crystal & symmetry & measured & functional & result \\
\hline
wolframite-type NiMoO4 & - & - & r2SCAN+U with independent particles and r2SCAN+U's gap, at long wavelengths & long-wave birefringence by independent particles 0.214; long-wave refractive index by independent particles 2.60 \\
AgMg2AlTe4 & I-42m & - & r2SCAN+rVV10 with independent particles and HSE06's gap, at long wavelengths & long-wave birefringence by independent particles 0.035; long-wave refractive index by independent particles 2.47 \\
KInSe2 & I-42d & - & r2SCAN with independent particles and HSE06's gap, at long wavelengths & long-wave birefringence by independent particles 0.183; long-wave refractive index by independent particles 2.26 \\
Be5Te3Se2 & I-4m2 & - & r2SCAN with independent particles and HSE06's gap, at long wavelengths & long-wave birefringence by independent particles 0.010; long-wave refractive index by independent particles 2.53 \\
Ga2Se5 & C2/m & - & r2SCAN with independent particles and HSE06's gap, at long wavelengths & long-wave birefringence by independent particles 0.900; long-wave refractive index by independent particles 3.16 \\
SiPN3 & P21 & - & r2SCAN with independent particles and HSE06's gap, at long wavelengths & long-wave birefringence by independent particles 0.097; long-wave refractive index by independent particles 1.94 \\
Ga2TeSe2 & I41md & - & r2SCAN with independent particles and HSE06's gap, at long wavelengths & long-wave birefringence by independent particles 0.003; long-wave refractive index by independent particles 2.57 \\
Ga2TiO5 & Cmcm & - & r2SCAN+rVV10 with independent particles and HSE06's gap, at long wavelengths & long-wave birefringence by independent particles 0.050; long-wave refractive index by independent particles 2.01 \\
ilmenite-type MnGeO3 & R-3 & MnGeO3 (orthopyroxene (enstatite type), Pbca): refractive index 1.826 (single crystal, at 589 nm, least principal value) & r2SCAN with independent particles and HSE06's gap, at long wavelengths & long-wave birefringence by independent particles 0.022; long-wave refractive index by independent particles 1.94 \\
defect chalcopyrite CdAl2Te4 & I-4 & - & r2SCAN with independent particles and HSE06's gap, at long wavelengths & long-wave birefringence by independent particles 0.010; long-wave refractive index by independent particles 2.71 \\
GeNb2O6 & C2/c & - & r2SCAN with independent particles and G0W0's gap, at long wavelengths & long-wave birefringence by independent particles 0.175; long-wave refractive index by independent particles 2.32 \\
La2CuO4 & Cmce & - & r2SCAN+U with independent particles and r2SCAN+U's gap, at long wavelengths & long-wave birefringence by independent particles 0.166; long-wave refractive index by independent particles 2.33 \\
chalcopyrite CuGaTe2 & I-42d & refractive index 2.83 (at 2480 nm) & r2SCAN+rVV10 with independent particles and HSE06's gap, at long wavelengths & long-wave birefringence by independent particles 0.015; long-wave refractive index by independent particles 3.19 \\
CaHg(CO3)2 & R-3 & - & r2SCAN with independent particles and HSE06's gap, at long wavelengths & long-wave birefringence by independent particles 0.206; long-wave refractive index by independent particles 1.77 \\
rutile GeO2 & - & refractive index 2.016 (crystalline, 6-coordinated Ge, at 589 nm, mean over crystal directions if anisotropic); GeO2 (hexagonal, P3121): size of the birefringence 0.04 & r2SCAN with independent particles and HSE06's gap, at long wavelengths & long-wave birefringence by independent particles 0.077; long-wave refractive index by independent particles 1.91 \\
GdFeO3-type TbVO3 & - & - & r2SCAN+U with independent particles and r2SCAN+U's gap, at long wavelengths & long-wave birefringence by independent particles 0.191; long-wave refractive index by independent particles 2.34 \\
InS & P3m1 & - & r2SCAN with independent particles and HSE06's gap, at long wavelengths & long-wave birefringence by independent particles 0.096; long-wave refractive index by independent particles 2.61 \\
Na3MoO3F3 & R3 & - & r2SCAN with independent particles and HSE06's gap, at long wavelengths & long-wave birefringence by independent particles 0.182; long-wave refractive index by independent particles 1.69 \\
Bi2O3 & Pccn & Bi2O3 (monoclinic, P21/c): refractive index 2.45 (at 589 nm, only one index listed) & r2SCAN with independent particles and HSE06's gap, at long wavelengths & long-wave birefringence by independent particles 0.115; long-wave refractive index by independent particles 2.17 \\
YSc(BO3)2 & R-3 & - & r2SCAN with independent particles and HSE06's gap, at long wavelengths & long-wave birefringence by independent particles 0.055; long-wave refractive index by independent particles 1.77 \\
PbZr3O4F6 & Fm-3m & - & r2SCAN with independent particles and HSE06's gap, at long wavelengths & long-wave birefringence by independent particles 0.000; long-wave refractive index by independent particles 1.96 \\
ScSb3Te6 & R-3m & - & r2SCAN with independent particles and HSE06's gap, at long wavelengths & long-wave birefringence by independent particles 0.316; long-wave refractive index by independent particles 5.01 \\
Y3VO6 & R-3 & - & r2SCAN with independent particles and HSE06's gap, at long wavelengths & long-wave birefringence by independent particles 0.024; long-wave refractive index by independent particles 1.90 \\
perovskite GdScO3 & - & GdScO3 (Pnma): refractive index 2.17 (film, ellipsometry at 400 nm) & r2SCAN with independent particles and HSE06's gap, at long wavelengths & long-wave birefringence by independent particles 0.046; long-wave refractive index by independent particles 2.02 \\
LiZnGaSe3 & Cm & - & r2SCAN+rVV10 with independent particles and HSE06's gap, at long wavelengths & long-wave birefringence by independent particles 0.013; long-wave refractive index by independent particles 2.39 \\
BiOF & Pbcm & BiOF (zavaritskite, P4/nmm): refractive index 2.213 (at 589 nm) & r2SCAN with independent particles and HSE06's gap, at long wavelengths & long-wave birefringence by independent particles 0.092; long-wave refractive index by independent particles 2.11 \\
Ga4GeSb2Se & I-4 & - & r2SCAN with independent particles and G0W0's gap, at long wavelengths & long-wave birefringence by independent particles 0.039; long-wave refractive index by independent particles 3.61 \\
NdCuTe2 & P21/c & - & r2SCAN with independent particles and HSE06's gap, at long wavelengths & long-wave birefringence by independent particles 0.212; long-wave refractive index by independent particles 3.37 \\
CuGaSeS & I212121 & - & an independent-particle absorption spectrum (r2SCAN, shifted to HSE06's gap) & long-wave birefringence by independent particles 0.014; spread of the onset of absorption between polarisations 0.17 eV; long-wave refractive index by independent particles 2.71; electronic permittivity by independent particles 7.33; calculated height of the onset of absorption above the band gap 0.09 eV \\
LuMoO4 & C2/c & - & r2SCAN with independent particles and HSE06's gap, at long wavelengths & long-wave birefringence by independent particles 0.153; long-wave refractive index by independent particles 2.25 \\
Sr2SbCl & R-3m & - & r2SCAN with independent particles and G0W0's gap, at long wavelengths & long-wave birefringence by independent particles 0.009; long-wave refractive index by independent particles 2.35 \\
Ruddlesden–Popper Sr3V2O7 & - & - & r2SCAN+U with independent particles and r2SCAN+U's gap, at long wavelengths & long-wave birefringence by independent particles 0.172; long-wave refractive index by independent particles 2.36 \\